1. In2GaSb3 (space group I-4m2, #119): DFT (PBE) frequency of the lowest Γ-point optical mode (negative values denote imaginary frequencies) 37.58 cm-1
2. ZrSiO4 (space group R-3m), at 6 GPa: WC volume per atom 21.5 Å³ per atom [experiment: ZrSiO4 (I41/amd) at ambient pressure: volume 10.94 Å³/atom (diffraction)]
3. beta-sodium thioantimonate, uniaxially strained by -2% along [111]: rev-vdW-DF2 (remark: doubtful: the differences between the cells may be largely numerical noise or rounding) strain energy Es -0.116 meV per atom, uniaxial tensile stress (negative in compression) -0.387 GPa
4. zinc-blende InP (space group F-43m), +3.6% shear strain between [110] and [001]: DFT (PBE) mean nearest-neighbour (NN) spacing 2.565 Å, shortest P nearest-neighbour distance 2.565 Å, maximum distance from P to its first-shell neighbors 2.597 Å
5. MoWS4 (space group P-6m2, #187): rev-vdW-DF2 calculated density 6.304 g cm⁻³, mean nearest-neighbour (NN) spacing 2.413 Å, a-axis length 3.168 Å, length of lattice vector c 12.36 Å, ⟨dNN⟩ (W site, 6-fold coordination) 2.416 Å
6. LaYTa2S8 (space group Cm, #8): DFT (PBE) me* 0.44 mₑ
7. Bi2TiAlO6 (space group R3, #146): TPSS near-Fermi-level density of states (DOS, window half-width ≈ 0.2 eV) 0.313 states/eV per atom
8. SnSSe (space group Cc, #9): DFT (PBE) hole effective mass (harmonic mean over directions) 0.943 mₑ
9. Sr2ZrPbO6 (space group P4/mmm, #123), lattice fixed to that of Ba2ZrPbO6: HSE06@PBE calculated Eg 3.26 eV
10. Hf2ZrTiS2Se6 (space group Cm, #8), +0.75% (100) biaxial strain: DFT-LDA near-Fermi-level density of states (DOS, window half-width ≈ 0.4 eV) 0.197 states/eV per atom
11. CoNiSi4 (space group R-3m, #166): PET-OMat-S (machine-learned potential) volume per atom 13.0 Å³ per atom
12. GeBi2Te4, sheet, biaxial strain ε∥ = +1.5%: DFT (PBE) strain energy Es 2.920 meV per atom, avg. in-plane σ2D (tension > 0) 1.383 N/m
13. ScBiO3 (space group R3c): GW (G₀W₀@PBE) calculated Eg 4.05 eV
14. ScYAlInO6 (space group R3): DFT (PBE) heat of formation -2.79 eV per atom
15. Ag3Cu3GaSb (space group R3m): PET-OMat-S (machine-learned potential) c11 118.9 GPa, c12 82.50 GPa, c13 58.04 GPa, c33 71.19 GPa, c44 -27.09 GPa
16. wakefieldite (cerium vanadate): revPBE (remark: doubtful) near-Fermi-level density of states (DOS, window half-width ≈ 0.4 eV) 0.853 states/eV per atom, spin polarisation in the vicinity of the Fermi level 87.35 %
17. InGaAlN3 (space group P3m1, #156), -2.25% (0001) biaxial strain: HSE06@PBE calculated direct gap Eg,dir 1.761 eV
18. VWN2 (space group Pmm2), at 5 GPa: PET-MAD-S 1.6 (machine-learned potential) volume per atom 9.3 Å³ per atom
19. ReNi2Zn (space group Pmmm, #47): DFT (PBE) volume per atom 12.6 Å³ per atom
20. FeNi (space group P4/mmm, #123), lattice fixed to that of FePt: BLYP magnetization M 1.75 μB per atom [experiment: unstrained Fe0.5Ni0.5 (alloy, Fm-3m): saturation moment per atom 1.69 μB (experimental value quoted from Swartzendruber et al.)]
21. ζ′-Ag2Ga: rSCAN volume per atom 16.7 Å³ per atom
22. ZrSn3S8 (space group C2/m), +0.5% uniaxial strain along [010]: PBE+D3(BJ) a-axis length 23.84 Å, length of lattice vector b 3.673 Å, length of lattice vector c 6.362 Å, calculated density 4.331 g cm⁻³, mean nearest-neighbour (NN) spacing 2.573 Å, shortest S nearest-neighbour distance 2.560 Å
23. Mg2Cd4S3Se3 (space group P3m1, #156): DFT (PBEsol) hole effective mass (harmonic mean over directions) 0.382 mₑ
24. Ag5AuIn2 (space group C222, #21), uniaxially strained by +0.8% along [010]: LAK (remark: doubtful: the k-mesh, or the interpolation on it, may be too coarse) near-Fermi-level density of states (DOS, window half-width ≈ 0.2 eV) 0.281 states/eV per atom